Calculated properties

| compound | space group | system | method | result | lab value |
|---|---|---|---|---|---|
| rhombohedral NiCoSi4 | R-3m, rhombohedral | - | CHGNet 0.3.0 (machine-learned potential) | volume per atom 13.0 Å³/atom | - |
| GeBi2SeTe3 | Imm2 | - | DFT-PBE | volume per atom 34.6 Å³/atom | - |
| trigonal AlGa2PAs2 | P3m1, trigonal | (0001) in-plane biaxial strain of +1%, no out-of-plane cell relaxation | HSE06@PBE | calculated E_g (direct) 1.392 eV | - |
| TlCu7O4 | P2/m | - | r2SCAN+rVV10 | formation enthalpy -0.51 eV atom⁻¹ | - |
| WO3 | Pm-3m | +2% uniaxial strain along [001] | DFT-PBEsol | min. optical phonon freq. at Γ (imag. as negative) -356.0 1/cm | - |
| rhombohedral CrTiO3 | R32, rhombohedral | biaxially strained by +1% in the (0001) plane | SevenNet-l3i5 (machine-learned potential) | volume per atom 11.2 Å³/atom | - |
| orthorhombic AlGa5P3As3 | Pmm2, orthorhombic | -2% [001] uniaxial strain | DFT-PBE | conduction-band effective mass 0.31 m₀ | - |
| monoclinic PtVS4 | P2/m, monoclinic | P = 0.5 GPa | r2SCAN+D3(BJ) | D(E) averaged from about 0.2 eV below to about 0.2 eV above E_F 0.436 states/eV per atom; spin polarization near the Fermi level 62.95 %; maximum spin magnetic moment on a single atom 1.214 μ_B | - |
| CdBr2 | - | two-dimensional structure, under an in-plane biaxial strain of +1.5% | DFT-PBE | min. optical phonon freq. at Γ (imag. as negative) 67.32 1/cm | - |
| tetragonal PdCoSi2 | P4mm, tetragonal | - | DFT-PBE | average v_F 3.613 10⁵ m/s | - |
| trigonal ZnHgS2 | P3m1, trigonal | ordering with P3m1 symmetry, 38% of pairs unlike | DFT-PBEsol | volume per atom 22.2 Å³/atom | - |
| tetragonal Co2SrAs2 | I4/mmm, tetragonal | [001]–[110] shear strain: +2.25% | DFT-PBE | D(E) averaged from about 0.2 eV below to about 0.2 eV above E_F 0.685 states/eV per atom; spin polarization near the Fermi level 28.84 %; maximum spin magnetic moment on a single atom 0.448 μ_B | - |
| orthorhombic Si3CGe2 | Imm2, orthorhombic | - | GFN1-xTB (tight binding) | D(E) averaged from about 0.2 eV below to about 0.2 eV above E_F 0.053 states/eV per atom | - |
| rocksalt GeS | - | - | optB88-vdW | volume per atom 20.8 Å³/atom | GeS (Pnma): volume = 20.48 Å³/atom (diffraction) |
| A-type La2O3 | - | biaxially strained by -1.5% in the (0001) plane | HSE06@PBE | calculated E_g (direct) 5.817 eV | La2O3 (C-form, Ia-3): optical gap = 5.6 eV (film, onset of strong absorption, UV absorption edge) |
| PdAuAgSb | R-3m | at 5 GPa | DFT-r2SCAN | D(E) averaged from about 0.2 eV below to about 0.2 eV above E_F 0.298 states/eV per atom | - |